| crystal | space group | theory | remark | magnetic moment per atom [Bohr magnetons per atom] | measured |
|---|---|---|---|---|---|
| K2NaAs7 | Cc | r2SCAN | - | 0.00 | - |
| lithium gallium telluride | Pna21, no. 33 | r²SCAN+D4 | - | 0.00 | - |
| Li3O12Sc3Te2 | P1, no. 1 | r²SCAN+rVV10 | - | 0.00 | - |
| F4MgRb2 | Fddd, no. 70 | r2SCAN | - | 0.00 | - |
| GeMn5O8 | Imm2, no. 44 | r2SCAN | - | 0.25 | - |
| MnRe2V | Fm-3m, no. 225 | r2SCAN | - | 0.56 | - |
| CeNb3O9 | C2/m | r2SCAN | the magnetic order is undecided | 0.00 | - |
| wurtzite AlAs | P63mc | HSEsol | - | 0.00 | - |
| Sc4AlAs | I422 | r2SCAN | - | 0.00 | - |
| LiSnSe2 | R-3m | r²SCAN+rVV10 | - | 0.00 | - |
| BMg2O5Sc | P2/m, no. 10 | r2SCAN | - | 0.00 | - |
| CuGeTi | P63/mmc, no. 194 | r2SCAN | - | 0.00 | - |
| lithium hexafluoroferrate(III) | C2, no. 5 | r²SCAN+U | the magnetic order is undecided | 0.00 | - |
| Co7Nb | Fm-3m, no. 225 | r2SCAN | - | 1.21 | - |
| LiInS2 | Pm | r2SCAN | - | 0.00 | - |
| AgBS4Zn2 | I-4, no. 82 | r²SCANh | - | 0.00 | - |
| Mo2SeTe3 | R3m, no. 160 | r²SCAN+rVV10 | - | 0.00 | - |
| AlOs3 | Fm-3m, no. 225 | r2SCAN | - | 0.35 | - |
| Br6Cs2NaTc | Fm-3m, no. 225 | r²SCAN+rVV10 | the magnetic order is undecided | 0.20 | - |
| CrNaSe2 | Fd-3m, no. 227 | PBE | - | 0.75 | CrNaSe2 (R-3m): saturation moment per atom = 0.75 μB (single crystal, in a saturating field, 2 K, SQUID magnetometry) |
| AlLiPd2 | Fm-3m, no. 225 | r2SCAN | - | 0.00 | - |
| CaFe2S4 | P21/c, no. 14 | r2SCAN | - | 0.00 | - |
| Cs2F6MnV | Fm-3m, no. 225 | r2SCAN | - | 0.20 | - |
| LiPrSn | F-43m, no. 216 | r2SCAN | 4f moments left out | 0.00 | - |